Calculations on monoclinic RuPtNi2Si4 (Pm, No. 6) with r2SCAN yield a ΔE_f of -0.6 eV atom⁻¹.
Calculations on orthorhombic Ag4GeSiSb4 (Amm2, No. 38) with PBE yield a ΔE_f of 0.3 eV atom⁻¹.
Calculations on Rb4RhAuC4 (P-3m1) with PBE yield a ΔE_f of 0.1 eV atom⁻¹.
Calculations on HfTaSi2 (P4/mmm) with MACE-MPA-0 (machine-learned potential) yield a ΔE_f of -0.3 eV atom⁻¹.
Calculations on TiPt7Si5Ge3 (Pm) with LAK (remark: doubtful: it includes the strain energy of another functional's geometry) yield a ΔE_f of -0.5 eV atom⁻¹.
Calculations on monoclinic W2SSe2Te (Cm, No. 8) with r²SCAN+D3(BJ) yield a ΔE_f of -0.5 eV atom⁻¹.
With PBE, we obtain for Sr2TiNbO6 (P4/mmm) a ΔE_f of -3.0 eV atom⁻¹.
Calculations on rhombohedral Ga3AlP2As2 (R3m, No. 160) with PBE yield a ΔE_f of -0.4 eV atom⁻¹.
Calculations on orthorhombic RbCaBr2I (Pmma, No. 51) with MACE-MPA-0 (machine-learned potential) yield a ΔE_f of -2.0 eV atom⁻¹.
With r2SCAN, we obtain for tetragonal TaNbCN (P4/mmm, No. 123) a ΔE_f of -0.9 eV atom⁻¹.
When Si3N4 (Fd-3m) is measured, the formation enthalpy is -776 kJ/mol, or -1.149 eV/atom (powder, oxide melt drop solution calorimetry). With PBE+D3(BJ), we obtain for gamma-silicon nitride (remark: doubtful: it includes the strain energy of another functional's geometry) a ΔE_f of -1.3 eV atom⁻¹.
Calculations on Zn3HgTe4 (R3m) with SevenNet-0 (machine-learned potential) yield a ΔE_f of -0.4 eV atom⁻¹.
Calculations on trigonal Sn7Ge2Si7 (P3m1, No. 156) with r²SCAN+rVV10 (remark: doubtful: it includes the strain energy of another functional's geometry) yield a ΔE_f of 0.2 eV atom⁻¹.
With MACE-MPA-0 (machine-learned potential), we obtain for trigonal MgZnO2 (P3m1, No. 156) a ΔE_f of -2.2 eV atom⁻¹.
With LDA, we obtain for monoclinic WMoTe4 (Cm, No. 8) (remark: doubtful: it includes the strain energy of another functional's geometry) a ΔE_f of -0.1 eV atom⁻¹.
Calculations on monoclinic HfW2TiO8 (P2/m, No. 10) with PW91 (remark: doubtful: it includes the strain energy of another functional's geometry) yield a ΔE_f of -2.5 eV atom⁻¹.
With PBE, we obtain for monoclinic Au4PO4I (C2/m, No. 12) (remark: doubtful: it includes the strain energy of another functional's geometry) a ΔE_f of 0.3 eV atom⁻¹.
Calculations on tetragonal Fe3Co2Cu7 (P-4m2, No. 115) with PBEsol yield a ΔE_f of 0.2 eV atom⁻¹.
With MACE-MPA-0 (machine-learned potential), we obtain for trigonal SnSi4C3Ge2 (P3m1, No. 156) a ΔE_f of 0.0 eV atom⁻¹.
Calculations on cubic Ta2MoHg (Fm-3m, No. 225) with PET-OMAD-S (machine-learned potential) yield a ΔE_f of 0.3 eV atom⁻¹.
With SevenNet-l3i5 (machine-learned potential), we obtain for rhombohedral HfMoCSi (R3m, No. 160) a ΔE_f of -0.5 eV atom⁻¹.
Calculations on monoclinic HfVO4 (P21, No. 4) with PBEsol (remark: doubtful: it includes the strain energy of another functional's geometry) yield a ΔE_f of -3.0 eV atom⁻¹.
Calculations on rhombohedral Lu3Sc2N5 (R-3m, No. 166) with PBEsol yield a ΔE_f of -2.3 eV atom⁻¹.
Calculations on trigonal Ga2AlBN2As2 (P3m1, No. 156) with WC yield a ΔE_f of -0.3 eV atom⁻¹.
Calculations on InAuP2 (R3m) with PET-OMAD-S (machine-learned potential) yield a ΔE_f of 0.1 eV atom⁻¹.
Calculations on tetragonal InGa2PAs2 (I-4m2, No. 119) with r2SCAN (remark: doubtful: it includes the strain energy of another functional's geometry) yield a ΔE_f of -0.4 eV atom⁻¹.
Calculations on LiAgTa2O6 (R3) with PBE (remark: doubtful: it includes the strain energy of another functional's geometry) yield a ΔE_f of -2.4 eV atom⁻¹.
With LDA, we obtain for hexagonal WMo2ReS8 (P-6m2, No. 187) (remark: doubtful: it includes the strain energy of another functional's geometry) a ΔE_f of -1.0 eV atom⁻¹.
As measured, GaP (cubic, F-43m) has a formation enthalpy of -102 kJ/mol. With MS2, we obtain for B1 gallium(III) phosphide a ΔE_f of 0.0 eV atom⁻¹.
Calculations on hexagonal AlBNAs (P-6m2, No. 187) with LDA yield a ΔE_f of -0.3 eV atom⁻¹.
With PBE, we obtain for a 2D sheet of tantalum(IV) sulfide (remark: doubtful: it includes the strain energy of another functional's geometry) a ΔE_f of -1.1 eV atom⁻¹.
Calculations on TiIr2Al3 (P-3m1) with MACE-MPA-0 (machine-learned potential) yield a ΔE_f of -0.5 eV atom⁻¹.